Computed values

We ran a learned potential, harmonic, on a structure that the potential relaxed and DFT didn't on KCuAlF$_6$ (P4mm, no. 99) and found that its lowest Γ-point optical phonon frequency from a machine-learned potential (negative if imaginary) is 71 cm-1, its MLIP highest zone-center phonon frequency without the non-analytical correction is 764 cm-1, its lowest vibrational wavenumber among modes that double the unit cell (machine-learned force field, negative when imaginary) is 26 cm-1, its MLIP minimum phonon frequency ω$_{min}$ (negative if imaginary, otherwise 0) is 0 cm-1, its MLIP maximum phonon frequency is 815 cm-1 and its average vibrational frequency calculated with a machine-learned force field is 301 cm-1.
We ran a learned potential, harmonic, on a structure that the potential relaxed and DFT didn't on La$_2$MnGeO$_6$ (Pn$\bar{3}$, no. 201) and found that its lowest Γ-point optical phonon frequency from a machine-learned potential (negative if imaginary) is -138 cm-1, its MLIP highest zone-center phonon frequency without the non-analytical correction is 753 cm-1, its lowest vibrational wavenumber among modes that double the unit cell (machine-learned force field, negative when imaginary) is -100 cm-1, its MLIP minimum phonon frequency ω$_{min}$ (negative if imaginary, otherwise 0) is -138 cm-1 and its MLIP maximum phonon frequency is 753 cm-1.
We ran a learned potential, harmonic, on a structure that the potential relaxed and DFT didn't on CaCN2 (I4/mcm) and found that its lowest Γ-point optical phonon frequency from a machine-learned potential (negative if imaginary) is 171 cm-1, its MLIP highest zone-center phonon frequency without the non-analytical correction is 2014 cm-1, its lowest vibrational wavenumber among modes that double the unit cell (machine-learned force field, negative when imaginary) is 111 cm-1, its MLIP minimum phonon frequency ω$_{min}$ (negative if imaginary, otherwise 0) is 0 cm-1, its MLIP maximum phonon frequency is 2115 cm-1 and its average vibrational frequency calculated with a machine-learned force field is 551 cm-1. Experiment gives CaCN2 (R-3m) a highest zone-centre phonon of 2031 cm⁻¹ (powder, IR absorption).
When Ca$_3$CdCr$_8$O$_{16}$ (P$\bar{4}$m2, no. 115) is calculated with a learned potential, harmonic, on a structure that the potential relaxed and DFT didn't, the lowest Γ-point optical phonon frequency from a machine-learned potential (negative if imaginary) is 91 cm-1, the MLIP highest zone-center phonon frequency without the non-analytical correction is 699 cm-1, the lowest vibrational wavenumber among modes that double the unit cell (machine-learned force field, negative when imaginary) is 61 cm-1, the MLIP minimum phonon frequency ω$_{min}$ (negative if imaginary, otherwise 0) is 0 cm-1, the MLIP maximum phonon frequency is 699 cm-1 and the average vibrational frequency calculated with a machine-learned force field is 390 cm-1.
We ran PET-MAD, harmonic (on a structure that the potential relaxed and DFT didn't) on CsHg$_4$Cl$_5$ (C2/m, no. 12) and found that its lowest Γ-point optical phonon frequency from a machine-learned potential (negative if imaginary) is 12 cm-1, its MLIP highest zone-center phonon frequency without the non-analytical correction is 274 cm-1, its lowest vibrational wavenumber among modes that double the unit cell (machine-learned force field, negative when imaginary) is 6 cm-1, its MLIP minimum phonon frequency ω$_{min}$ (negative if imaginary, otherwise 0) is 0 cm-1, its MLIP maximum phonon frequency is 297 cm-1 and its average vibrational frequency calculated with a machine-learned force field is 102 cm-1.
We ran PET-MAD, harmonic (on a structure that the potential relaxed and DFT didn't) on Na3Cu7S7 (R3m) and found that its lowest Γ-point optical phonon frequency from a machine-learned potential (negative if imaginary) is 30 cm-1, its MLIP highest zone-center phonon frequency without the non-analytical correction is 351 cm-1, its lowest vibrational wavenumber among modes that double the unit cell (machine-learned force field, negative when imaginary) is 15 cm-1, its MLIP minimum phonon frequency ω$_{min}$ (negative if imaginary, otherwise 0) is 0 cm-1, its MLIP maximum phonon frequency is 411 cm-1 and its average vibrational frequency calculated with a machine-learned force field is 184 cm-1.
We ran PET-MAD, harmonic (on a structure that the potential relaxed and DFT didn't) on Na2(N3)I (P21/c) (element: N) and found that its lowest Γ-point optical phonon frequency from a machine-learned potential (negative if imaginary) is 40 cm-1, its MLIP highest zone-center phonon frequency without the non-analytical correction is 2153 cm-1, its lowest vibrational wavenumber among modes that double the unit cell (machine-learned force field, negative when imaginary) is 31 cm-1, its MLIP minimum phonon frequency ω$_{min}$ (negative if imaginary, otherwise 0) is 0 cm-1, its MLIP maximum phonon frequency is 2206 cm-1 and its average vibrational frequency calculated with a machine-learned force field is 373 cm-1.
We ran a learned potential, harmonic, on a structure that the potential relaxed and DFT didn't on Er$_3$Ni$_2$Al$_2$Si$_2$ (Amm2, no. 38) and found that its lowest Γ-point optical phonon frequency from a machine-learned potential (negative if imaginary) is 93 cm-1, its MLIP highest zone-center phonon frequency without the non-analytical correction is 363 cm-1, its lowest vibrational wavenumber among modes that double the unit cell (machine-learned force field, negative when imaginary) is 50 cm-1, its MLIP minimum phonon frequency ω$_{min}$ (negative if imaginary, otherwise 0) is 0 cm-1, its MLIP maximum phonon frequency is 369 cm-1 and its average vibrational frequency calculated with a machine-learned force field is 195 cm-1.